formula	space group	case	method	remark	result	expt.
A-type lutetium oxide	-	-	PBE+D3	-	lowest zone-centre optic mode frequency (negative when imaginary) 99.14 cm^-1	-
Ga4Te2SeS	P3m1	(0001)-plane biaxial strain: -1.2%	PBE+D3(BJ)	-	computed bandgap energy 0.28 eV	-
Al8P7Sb	Cm	-	PET-OMat-S (machine-learned potential)	-	lowest zone-centre optic mode frequency (negative when imaginary) 51.61 cm^-1	-
LaBiAl2O6	P4/mmm	-	LDA	-	computed minimum direct band gap 3.319 eV	-
Na4SiGeO6	Cm	at p = 6 GPa	PBEsol0	-	computed bandgap energy 5.96 eV	-
BC8 silicon	-	-	r²SCAN	-	B0 92 GPa	bulk modulus = 117 GPa (Si-III (bc8), pressure derivative fixed at 5, compression)
MnPtTe2	P-3m1	uniaxially strained by +1.5% along [11-20], zero transverse strain	MACE-MPA-0 (machine-learned potential)	-	E_strain 1.122 meV/atom; uniaxial normal stress (compression negative) 1.047 GPa	-
hafnium titanate	P4/mmm	at the lattice parameters of HfZrO4	GW (G0W0@PBE)	-	computed minimum direct band gap 2.485 eV	-
cubic perovskite barium zirconate	-	at p = 3 GPa	GGA-PBE	without LO-TO splitting	ω_max(Γ) 499 cm^-1	BaZrO3 (cubic perovskite, Pm-3m) at ambient pressure: highest zone-centre phonon = 516 cm⁻¹ (single crystal, infrared reflectivity with Kramers-Kronig analysis)
VNiF	R3m	biaxially strained by -2.25% in the (0001) plane, cell otherwise fixed	GGA-PBE	-	N(E) within ~0.2 eV of EF 0.914 states/eV per atom; ⟨vF⟩ 2.773 10⁵ m/s; E_strain 12.86 meV/atom; avg. in-plane stress (+ = tension) -8.086 GPa	-
VWSe4	P-6m2	-	GGA-PBE	-	N(E) within ~0.2 eV of EF 0.227 states/eV per atom; DOS spin polarization near EF -39.39 %; largest atomic spin magnetic moment 1.210 μ_B	-
ScInAlN3	P-3m1	ordering with P-3m1 symmetry, 17% of pairs unlike	PET-OMAD-S (machine-learned potential)	-	B0 201 GPa	-
Zr3Mg	Pm-3n	-	GGA-PBEsol	doubtful	N(E) within ~0.2 eV of EF 1.045 states/eV per atom	-
Cs3NbAl2B3	P-62m	on the lattice of Cs3NbAl2C3	GGA-PBE	-	mean nearest-neighbour distance 2.554 Å; ⟨dNN⟩ (B site, 3-fold coordination) 2.058 Å	-
cubic strontium titanate	Pm-3m	(110)-plane biaxial strain: +1%	GGA-PBE	-	lowest zone-centre optic mode frequency (negative when imaginary) -181.3 cm^-1; average high-frequency dielectric constant 6.370; n∞ (orientational average) 2.524	unstrained SrTiO3 (Pm-3m): electronic permittivity = 6.1 (from refractive index squared); unstrained SrTiO3 (cubic perovskite, Pm-3m): refractive index = 2.38 (single crystal, n0)
InGa5N6	Cm	(001)-plane biaxial strain: -0.5%	GGA-PBEsol	-	atomic volume 11.9 A^3/atom	-